Computed values

With DFT-PBEsol, we obtain for In2NP [Pmc21] (-1% uniaxial strain along [100]) a lattice parameter along the a axis of 3.791 angstrom, a length of lattice vector b of 6.673 angstrom, a lattice constant c of 6.276 angstrom, a ρ of 5.744 g/cm³, an average distance from each atom to its closest neighbor of 2.264 angstrom and a shortest center-to-vertex distance in the In coordination polyhedron of 2.173 angstrom.
With PBE+D3(BJ), we obtain for monoclinic ordered Sn₀.₇₅Ge₀.₂₅Se₂ [P2/m] a lattice parameter along the a axis of 6.556 angstrom, a length of lattice vector b of 3.790 angstrom, a lattice constant c of 11.94 angstrom, a ρ of 5.933 g/cm³, an average distance from each atom to its closest neighbor of 2.672 angstrom and a cell angle beta (conventional cell) of 90.25 °.
With DFT-PBE, we obtain for Cs2SnBr2I4 [Imm2] (-1.6% uniaxial strain along [001]) a lattice parameter along the a axis of 8.423 angstrom, a length of lattice vector b of 11.89 angstrom, a lattice constant c of 8.209 angstrom, a ρ of 4.248 g/cm³, an average distance from each atom to its closest neighbor of 3.086 angstrom and a shortest center-to-vertex distance in the Cs coordination polyhedron of 4.078 angstrom.
Calculations on monoclinic rubidium potassium iron fluoride (RbKFeF₅) [C2/m] with PBE+U yield a lattice parameter along the a axis of 13.61 angstrom, a length of lattice vector b of 5.896 angstrom, a lattice constant c of 7.542 angstrom and a cell angle beta (conventional cell) of 117.2 °.
With DFT-PBE, we obtain for tetragonal intermetallic NiCu₂Zn [P4/mmm] (+0.8% [110] uniaxial strain) a lattice parameter along the a axis of 3.622 angstrom, a lattice constant c of 3.688 angstrom, a ρ of 8.621 g/cm³, an average distance from each atom to its closest neighbor of 2.552 angstrom, a shortest center-to-vertex distance in the Cu coordination polyhedron of 2.552 angstrom and a maximum distance from Cu to its first-shell neighbors of 2.585 angstrom. Measurements on unstrained NiCu2Zn (P4/mmm) find a = 3.635, c = 3.635 Å.
Calculations on trigonal yttrium indium gallium oxide (YInGa₂O₆) [P3̄m1] (+3% (0001) biaxial strain) with DFT-PBEsol yield a lattice parameter along the a axis of 3.517 angstrom, a lattice constant c of 11.42 angstrom, a ρ of 5.960 g/cm³, an average distance from each atom to its closest neighbor of 1.988 angstrom, a shortest center-to-vertex distance in the Ga coordination polyhedron of 1.881 angstrom and a maximum distance from Ga to its first-shell neighbors of 2.031 angstrom.
Calculations on As2Se3 [C2/m] with PBE+D3(BJ) yield a lattice parameter along the a axis of 13.21 angstrom, a length of lattice vector b of 3.747 angstrom, a lattice constant c of 9.262 angstrom, a ρ of 5.636 g/cm³, an average distance from each atom to its closest neighbor of 2.538 angstrom and a cell angle beta (conventional cell) of 96.10 °. Experiment gives it a = 13.37, b = 3.73, c = 9.31 Å (powder, diffraction, on the paper's own axes). Experiment gives As2Se3 (amorphous) a density of 4.62 g/cm³ (bulk glass).
Calculations on rhombohedral ruthenium cobalt silicide (RuCo₃Si₈) [R3̄m] (under 8 GPa) with DFT (r2SCAN) yield a lattice parameter along the a axis of 3.707 angstrom, a lattice constant c of 38.08 angstrom, a ρ of 5.525 g/cm³, an average distance from each atom to its closest neighbor of 2.263 angstrom, a shortest center-to-vertex distance in the Si coordination polyhedron of 2.209 angstrom and a maximum distance from Si to its first-shell neighbors of 2.655 angstrom.
With DFT-PBE, we obtain for orthorhombic ordered NiGe₀.₅Si₀.₅ [Pmm2] (-1% [100] uniaxial strain) a lattice parameter along the a axis of 3.173 angstrom, a length of lattice vector b of 3.298 angstrom, a lattice constant c of 4.801 angstrom, a ρ of 7.210 g/cm³, an average distance from each atom to its closest neighbor of 2.367 angstrom and a shortest center-to-vertex distance in the Si coordination polyhedron of 2.336 angstrom.
Calculations on CaZrPd4As2 [R-3m] (at 2 GPa) with DFT-PBEsol yield a lattice parameter along the a axis of 4.538 angstrom, a lattice constant c of 22.86 angstrom, a ρ of 8.636 g/cm³, an average distance from each atom to its closest neighbor of 2.673 angstrom and an average of the 14 shortest interatomic distances from the As site of 2.998 angstrom.
With DFT (r2SCAN), we obtain for monoclinic SnMgGe₂N₄ [Cm] (under 10 GPa) a lattice parameter along the a axis of 8.670 angstrom, a length of lattice vector b of 5.474 angstrom, a lattice constant c of 5.020 angstrom, a ρ of 5.749 g/cm³, an average distance from each atom to its closest neighbor of 1.875 angstrom and a shortest center-to-vertex distance in the Mg coordination polyhedron of 2.028 angstrom.
With DFT-PBEsol, we obtain for orthorhombic ordered Ge₀.₀₆₂₅Si₀.₉₃₇₅ [Amm2] (-0.8% (010) biaxial strain) a lattice parameter along the a axis of 3.831 angstrom, a length of lattice vector b of 7.755 angstrom, a lattice constant c of 21.60 angstrom, a ρ of 2.556 g/cm³, an average distance from each atom to its closest neighbor of 2.347 angstrom and a shortest center-to-vertex distance in the Si coordination polyhedron of 2.343 angstrom.
Calculations on monoclinic B₂NAs [Pm] with DFT (r2SCAN) yield a lattice parameter along the a axis of 5.778 angstrom, a length of lattice vector b of 2.870 angstrom, a lattice constant c of 7.435 angstrom, a ρ of 4.500 g/cm³, an average distance from each atom to its closest neighbor of 1.686 angstrom and a cell angle beta (conventional cell) of 96.94 °.
With PBE+U, we obtain for tetragonal cobalt gallium oxide (Co₂GaO₄) [I4₁/amd] a lattice parameter along the a axis of 5.888 angstrom and a lattice constant c of 8.492 angstrom.
With r2SCAN+D3(BJ), we obtain for TaW3S8 [Pmm2] (-2% biaxial strain in the (010) plane) a lattice parameter along the a axis of 3.146 angstrom, a length of lattice vector b of 12.34 angstrom, a lattice constant c of 5.454 angstrom, a ρ of 7.754 g/cm³, an average distance from each atom to its closest neighbor of 2.401 angstrom and a shortest center-to-vertex distance in the S coordination polyhedron of 2.398 angstrom.
Calculations on tetragonal intermetallic TmCo₂In₇ [I4/mmm] with DFT-PBE yield a lattice parameter along the a axis of 4.494 angstrom and a lattice constant c of 21.55 angstrom.
With DFT-PBEsol, we obtain for rhombohedral indium gallium aluminum arsenide (In₂GaAl₂As₅) [R3m] (-2% (112̄0) biaxial strain) a lattice parameter along the a axis of 4.083 angstrom, a lattice constant c of 49.61 angstrom, a ρ of 4.979 g/cm³, an average distance from each atom to its closest neighbor of 2.458 angstrom, a shortest center-to-vertex distance in the Ga coordination polyhedron of 2.414 angstrom and a maximum distance from Ga to its first-shell neighbors of 2.498 angstrom.
With DFT-PBEsol, we obtain for cubic strontium chromium rhenium oxide (Sr₂CrReO₆) [Fm3̄m] (remark: doubtful) a lattice parameter along the a axis of 7.766 angstrom, a ρ of 7.225 g/cm³ and an average distance from each atom to its closest neighbor of 2.095 angstrom. When it is measured, a = 7.815 Å (powder, X-ray diffraction).
With DFT-PBE, we obtain for α-MnTe a lattice parameter along the a axis of 4.100 angstrom, a lattice constant c of 6.446 angstrom, a ρ of 6.461 g/cm³, an average distance from each atom to its closest neighbor of 2.864 angstrom, a shortest center-to-vertex distance in the Te coordination polyhedron of 2.864 angstrom and a maximum distance from Te to its first-shell neighbors of 2.864 angstrom. When it is measured, a = 4.132, c = 6.712 Å (NiAs type) and the density is 6.2 g/cm³ (hexagonal).
With DFT (r2SCAN), we obtain for monoclinic WGeSi [Cm] (-1.5% [010] uniaxial strain) a lattice parameter along the a axis of 8.647 angstrom, a length of lattice vector b of 3.219 angstrom, a lattice constant c of 12.71 angstrom, a ρ of 11.16 g/cm³, an average distance from each atom to its closest neighbor of 2.613 angstrom and a shortest center-to-vertex distance in the Si coordination polyhedron of 2.584 angstrom.
With PBE+D3(BJ), we obtain for tetragonal barium gold indium chloride (Ba₂AuInCl₈) [P4mm] a lattice parameter along the a axis of 5.012 angstrom, a lattice constant c of 13.85 angstrom, a ρ of 4.153 g/cm³, an average distance from each atom to its closest neighbor of 2.719 angstrom, a shortest center-to-vertex distance in the Ba coordination polyhedron of 2.964 angstrom and a maximum distance from Ba to its first-shell neighbors of 3.559 angstrom.
With DFT-PBEsol, we obtain for monoclinic platinum palladium nickel silicide (PtPd₂NiSi₄) [Pm] a lattice parameter along the a axis of 5.439 angstrom, a length of lattice vector b of 3.466 angstrom, a lattice constant c of 5.935 angstrom, a ρ of 8.591 g/cm³, an average distance from each atom to its closest neighbor of 2.374 angstrom and a cell angle beta (conventional cell) of 90.16 °.
With DFT-PBEsol, we obtain for tetragonal intermetallic FePt₂Co [P4/mmm] a lattice parameter along the a axis of 3.773 angstrom, a lattice constant c of 3.698 angstrom, a ρ of 15.93 g/cm³ and an average distance from each atom to its closest neighbor of 2.642 angstrom.
With DFT-PBEsol, we obtain for cubic intermetallic MnFe [Pm3̄m] (+3% [111] uniaxial strain) a lattice parameter along the a axis of 2.788 angstrom, a ρ of 8.496 g/cm³, an average distance from each atom to its closest neighbor of 2.395 angstrom, a shortest center-to-vertex distance in the Fe coordination polyhedron of 2.395 angstrom, a maximum distance from Fe to its first-shell neighbors of 2.473 angstrom and a mean transverse normal strain of -0.659 %.
With PBE+D3(BJ), we obtain for WTi3S3Se5 [Pm] a lattice parameter along the a axis of 5.827 angstrom, a length of lattice vector b of 3.336 angstrom, a lattice constant c of 12.14 angstrom, a ρ of 5.758 g/cm³, an average distance from each atom to its closest neighbor of 2.459 angstrom and a cell angle beta (conventional cell) of 90.81 °.
Calculations on rhombohedral Bi₂STe₂ [R3m] with PBE+D3(BJ) yield a lattice parameter along the a axis of 4.264 angstrom, a lattice constant c of 28.97 angstrom, a ρ of 7.701 g/cm³, an average distance from each atom to its closest neighbor of 2.969 angstrom, a shortest center-to-vertex distance in the Te coordination polyhedron of 3.031 angstrom and a maximum distance from Te to its first-shell neighbors of 3.276 angstrom. In the lab, Bi2STe2 (tetradymite, R-3m) shows a density of 7.5 g/cm³ (natural mineral).
With DFT-PBE, we obtain for Pt3NiGe2Si2 [Pm] (+1.2% uniaxial strain along [010]) a lattice parameter along the a axis of 5.619 angstrom, a length of lattice vector b of 3.653 angstrom, a lattice constant c of 6.011 angstrom, a ρ of 11.38 g/cm³, an average distance from each atom to its closest neighbor of 2.424 angstrom and a shortest center-to-vertex distance in the Ni coordination polyhedron of 2.430 angstrom.
Calculations on TaNbAl6 [P4/mmm] (+0.5% biaxial strain in the (001) plane) with DFT-PBEsol yield a lattice parameter along the a axis of 3.845 angstrom, a lattice constant c of 8.520 angstrom, a ρ of 5.744 g/cm³, an average distance from each atom to its closest neighbor of 2.719 angstrom, a shortest center-to-vertex distance in the Al coordination polyhedron of 2.719 angstrom and a maximum distance from Al to its first-shell neighbors of 2.874 angstrom.
With DFT-PBEsol, we obtain for orthorhombic AuLa₂Ge₃Si₃ [Amm2] a lattice parameter along the a axis of 4.168 angstrom, a length of lattice vector b of 4.053 angstrom, a lattice constant c of 22.39 angstrom, a ρ of 6.821 g/cm³, an average distance from each atom to its closest neighbor of 2.579 angstrom and a shortest center-to-vertex distance in the Si coordination polyhedron of 2.395 angstrom.
Calculations on hexagonal gallium arsenide (GaAs) [P6₃/mmc] (under 12 GPa) with DFT-PBEsol yield a lattice parameter along the a axis of 3.545 angstrom, a lattice constant c of 6.189 angstrom, a ρ of 7.131 g/cm³, an average distance from each atom to its closest neighbor of 2.566 angstrom, a shortest center-to-vertex distance in the As coordination polyhedron of 2.566 angstrom and a maximum distance from As to its first-shell neighbors of 2.566 angstrom. As measured, GaAs (cubic, F-43m) at ambient pressure has a density of 5.32 g/cm³ (298 K).
With DFT-PBE, we obtain for rhombohedral tungsten tin sulfide (WSn₃S₈) [R3̄m] a lattice parameter along the a axis of 7.511 angstrom, a lattice constant c of 17.87 angstrom, a ρ of 4.545 g/cm³, an average distance from each atom to its closest neighbor of 2.510 angstrom, a shortest center-to-vertex distance in the W coordination polyhedron of 2.422 angstrom and a maximum distance from W to its first-shell neighbors of 2.422 angstrom.
With PBE+U, we obtain for Eu2BO3Br [P21/c] a lattice parameter along the a axis of 4.322 angstrom, a length of lattice vector b of 9.219 angstrom, a lattice constant c of 13.21 angstrom and a cell angle beta (conventional cell) of 99.60 °.